Compound & Space group & Theory & Result & experimental value \\
\hline
double perovskite AgCl$_6$Cs$_2$Tl & - & HSE06 hybrid DFT & calculated minimum direct band gap 0.66 eV; calculated band-gap energy (incl. SOC) 0.66 eV & band gap = 2.0 eV, band gap = 1.96 eV (double perovskite, direct, parity-forbidden transition) \\
Al$_2$Ca$_3$Hf$_2$O$_{12}$Si & I4$_1$/acd, tetragonal & r2SCAN+U ΔSCF, scaled to measurement & estimated position of the lowest-energy 4f–5d absorption of trivalent cerium 2.97 eV & - \\
C$_2$HfTa$_2$(011) slab & Immm, orthorhombic & r2SCAN meta-GGA & E$_{surf}$ 2.78 J/m2 & - \\
Y2CF2 & P-3m1 & r2SCAN+D4 & crystallographic density D$_x$ 5.18 g/cm³ & - \\